First-principles data

At the PBEsol level, Mn3Cr5Fe3Si5 [R3m] (remark: doubtful) shows a cell volume per atom of 11 Å3/atom.
According to LAK, Hf2B3C [Imm2] (-3% axial strain in the [010] direction) has a theoretical band gap Eg of 0.0 eV.
At the r2SCAN level, intermetallic Zr2Mn [I4/mmm] shows a cell volume per atom of 18 Å3/atom.
According to HSE06, intermetallic Ag2CuAl4 [R3m] (ε_biax = -2% in the (0001) plane) has a theoretical band gap Eg of 0.0 eV.
At the SOGGA level, ordered Mg0.2Hg0.4Zn0.4Se [C2221] shows a formation energy per atom of -0.5 eV/atom.
At the r2SCAN level, intermetallic In2CoNiSn2 [R3m] (ε_biax = +0.8% in the (11-20) plane) shows an out-of-plane strain ε⊥ for the (11-20) orientation of -0.722 %.
At the LDA+U level, MnZrO3 (manganese zirconium oxide) [R3c] (ε_biax = +1.5% in the (0001) plane) shows a total magnetic moment per atom of 0.0 μ_B/atom.
At the r²SCAN+rVV10 level, dicobalt germanide [P-62m] shows a total magnetic moment per atom of 0.8 μ_B/atom.
At the r2SCAN level, intermetallic HfRuGa2 [Cmcm] shows a near-Fermi-level density of states (DOS, window half-width ≈ 0.2 eV) of 0.652 states/eV per atom.
According to BEEF-vdW, InZr4SnN4 (indium zirconium tin nitride) [Cm] has a near-Fermi-level density of states (DOS, window half-width ≈ 0.2 eV) of 0.335 states/eV per atom.
In the lab, SrO (Fm-3m) shows a refractive index of 1.871 (at 589 nm). According to HSE06+BSE, strontium oxide [P63/mmc] has a binding energy Eb of the lowest-energy direct exciton of 0.636 eV, a spectral reflectance at 589 nm of 11.55 % and a refractive index n (λ = 589 nm) of 2.030.
At the vdW-DF level, ordered Hf0.8Zr0.2S1.8Te0.2 [P3m1] shows a theoretical band gap Eg of 0.0 eV.
According to GW (G0W0 from r²SCAN), Ba2MgSeO6 [Fm-3m] has a theoretical minimum vertical band gap of 3.081 eV and a median photon energy hν for optical transitions of 11.84 eV.
Experiment gives unstrained GaAs (F-43m) a volume of 22.59 Å³/atom (diffraction). According to MACE-MPA-0 (machine-learned potential), SC16 gallium arsenide [Pa-3] (+1% axial strain in the [110] direction) has a cell volume per atom of 22 Å3/atom.
At the PET-OMat-S (machine-learned potential) level, CoPtNi6Si8 (cobalt platinum nickel silicide) [Pm] shows a Hill shear modulus of 64.82 GPa, an isotropic Young's modulus in the Voigt–Reuss–Hill (VRH) scheme of 172.6 GPa, a Poisson's ratio (Hill) of 0.331, a polycrystalline P-wave velocity of 6.101 km s⁻¹, a polycrystalline transverse sound velocity of 3.065 km s⁻¹ and a ΘD (elastic) of 441.0 K.
According to r²SCAN+rVV10, Co3GeTe2 [P63/mmc] has a formation energy per atom of -0.1 eV/atom.